[HSE12] AgCa₂In₈ (P4/mmm), neutral interstitial indium (Inᵢ), 44-atom supercell: average DOS within approximately ±0.4 eV of the Fermi level = 0.327 states/eV per atom
[TPSS] lonsdaleite (carbon): electron effective mass m* = 0.37 m_e [observed: C (diamond, Fd-3m): electron mass = 0.386 m_e (single crystal, conductivity, time-resolved cyclotron resonance)]
[LDA] CuInSn (R3̄m), neutral interstitial hydrogen (Hᵢ), 24-atom supercell: average DOS within approximately ±0.4 eV of the Fermi level = 0.344 states/eV per atom
[GGA-PBEsol] ZrI2, neutral I vacancy (site 2 of 2) in a sheet, 36-atom cell: EA = 3.71 eV
[r²SCAN] PtTi₅ (P2/m): V/N = 16.4 Å^3/atom
[r²SCAN] Mo7Cr (R-3m), neutral Mo vacancy (site 1 of 3), 32-atom cell: average DOS within approximately ±0.4 eV of the Fermi level = 0.644 states/eV per atom
[GGA-PBEsol] Mn6Co5Ni (Immm): average DOS within approximately ±0.4 eV of the Fermi level = 0.893 states/eV per atom, degree of spin polarisation around EF = 58.98 %, shear modulus (VRH average) = 110.8 GPa, Young's modulus (Voigt–Reuss–Hill average) = 283.2 GPa, maximum spin magnetic moment on a single atom = 2.903 μ_B, Voigt-Reuss-Hill Poisson ratio ν_VRH = 0.278
[GGA-PBEsol] Al₅Ti₂(1 0 0) surface (C2/m), 17.0 Å slab: E_vac − EF = 3.82 eV
[LDA] S₂Se₆Sn₃Ta (P2/m): average DOS within approximately ±0.4 eV of the Fermi level = 0.236 states/eV per atom
[HISS] In₃Ir₅ (Cmmm): average DOS within approximately ±0.4 eV of the Fermi level = 0.412 states/eV per atom
[PET-OMat-S (machine-learned potential)] Ti3InN (Cmmm), As substituting for N, 1 in 6: ΔE_sub = 3.98 eV
[r²SCAN] Cr₂MnO₈Te (Cmmm) (remark: not the ground state): average DOS within approximately ±0.4 eV of the Fermi level = 0.197 states/eV per atom, maximum spin magnetic moment on a single atom = 2.904 μ_B
[GW (G0W0@r2SCAN)] La₄O₁₂Ti₃ (R3̄): theoretical width of the largest electronic gap close to EF = 4.878 eV, theoretical HOMO-LUMO energy gap ΔEHL = 4.878 eV [observed: band gap = 3.9 eV (powder, diffuse reflectance)]
[vdW-DF-C09] Co2NiCu (P3m1): average DOS within approximately ±0.2 eV of the Fermi level = 0.789 states/eV per atom, average Fermi velocity = 3.487 10⁵ m/s, degree of spin polarisation around EF = -54.50 %, maximum spin magnetic moment on a single atom = 1.562 μ_B
[MS1] AsGd₆O₈ (P3), middle dopant–dopant configuration (remark: doubtful: it includes the strain energy of another functional's geometry): E_int of the pair (< 0 for attraction) = -3.639 eV
[GGA-PBEsol] Ni3Si (Pm-3m), Rh substituting for Si, 1 in 8: ΔE_sub = 3.09 eV
[r²SCAN] Ba₃GaO₅ (I4/mcm), neutral gallium vacancy defect (v(Ga)), 36-atom supercell: average DOS within approximately ±0.4 eV of the Fermi level = 0.745 states/eV per atom
[SOGGA] Lu2Te3 (Fddd), (001) surface, 18.9 Å film: valence band maximum below the vacuum level = 4.82 eV
[PET-OMAD-S (machine-learned potential)] AuSi₂Y₂(1 0 0) surface (P4/mbm), 10.2 Å slab: surface formation energy = 1.34 J/m^2
[r2SCAN+D3(BJ)] beta-indium monoselenide (P6₃/mmc), neutral indium vacancy defect (v(In)), 32-atom supercell: mean outward NN displacement Δr around the defect = -0.736 angstrom, maximum atomic displacement in the host lattice = 1.345 angstrom
[HSE06] Al₃CoCu₂Hf₂Zr(1 1 0) surface (Amm2), 5.6 Å slab: E_vac − EF = 3.87 eV
[r²SCAN] Hg3S2Te (Cc), (010) surface, 13.0 Å film: theoretical band-gap energy = 0.59 eV
[PET-OMAD-S (machine-learned potential)] HfMgSn₂ (R3̄m): minimum optical phonon frequency ω_min at the Γ point (imaginary modes negative) = 66.17 cm^-1
[optB88-vdW] AsCuO₄(1 1 0) surface (I4₁md), 6.7 Å slab: EA = 7.63 eV
[r²SCAN] GaInN₃Sc (P3m1): cell parameter a = 3.413 angstrom, cell length c = 16.38 angstrom
[HISS] BaCaC2O6 (P21/m), (010) surface, 10.4 Å film: theoretical band-gap energy = 6.52 eV
[GGA-PBEsol] LaRh₂Zn₃ (P6/mmm): average DOS within approximately ±0.4 eV of the Fermi level = 0.540 states/eV per atom
[r²SCAN] CaYAsS (R3m): B0 = 66 GPa
[SG4] Ir₄RuW₅(1 0 1) surface (P4/mmm), 10.9 Å slab: average DOS within approximately ±0.2 eV of the Fermi level = 0.797 states/eV per atom
[PBE0] In2Ga2P3As (Fmm2), Al substituting for Ga, 1 in 8: theoretical width of the largest electronic gap close to EF = 2.155 eV, theoretical HOMO-LUMO energy gap ΔEHL = 2.155 eV
[SevenNet-l3i5 (machine-learned potential)] Br₂Cs₂I₄Ta (C2/m) (remark: without LO-TO splitting): maximum zone-center phonon frequency (no LO-TO splitting) = 183 cm^-1
[GGA-PBEsol] Zr2PtSi2 (Immm), neutral Zr-on-Si antisite, 35-atom cell, from the pure elements: formation enthalpy = 3.51 eV